Calculations on Lu2NO (R-3m, rhombohedral) with DFT-PBEsol yield a calculated band gap of 0.00 eV.
With N12-SX, we obtain for In2TiF6 (P-3m1, trigonal) (+0.8% uniaxial strain along [1-100]) a calculated band gap of 3.87 eV.
Calculations on CBrN (P4/nmm) (at 1.5 GPa) with rVV10 yield a calculated band gap of 4.30 eV.
With hybrid DFT (HSE06), we obtain for MgZrRuRh (P-42m, tetragonal) a calculated band gap of 0.00 eV.
With TASK, we obtain for Cs2AgBiCl6 (cesium silver bismuth chloride) (I4/mmm, tetragonal) a calculated band gap of 2.68 eV. As measured, Cs2AgBiCl6 (double perovskite, Fm-3m) has a band gap of 2.77 eV.
With DFT-PBEsol, we obtain for Li2CdSnS4 (I-42m, tetragonal) a calculated band gap of 1.86 eV. In the lab, Li2CdSnS4 (Pmn21) shows a band gap of 3.26 eV (powder, diffuse reflectance).
Calculations on In5Br4I (C2/m) with DD-r²SCANH yield a calculated band gap of 2.10 eV.
With DFT (r2SCAN), we obtain for CsH3Cd2S2O10 (C2/m, monoclinic) a calculated band gap of 3.91 eV.
With GW (G₀W₀@HSE06), we obtain for RuAgF6 (P-31c, trigonal) (at 10 GPa) a calculated band gap of 2.91 eV.
With GW (G₀W₀@r²SCAN), we obtain for orthorhombic bismuth selenide (Pnma, orthorhombic) (+0.75% biaxial strain in the (001) plane) a calculated band gap of 1.42 eV. In experiments on unstrained Bi2Se3 (tetradymite, R-3m), the band gap is 0.27 eV (298 K).
Calculations on RuNi3Cu3 (I4mm, tetragonal) with DFT-PBEsol yield a calculated band gap of 0.00 eV.
Calculations on Pb3SnSe2Te2 (P4/mmm, tetragonal) (+0.75% uniaxial strain along [110]) with MS1 yield a calculated band gap of 0.00 eV.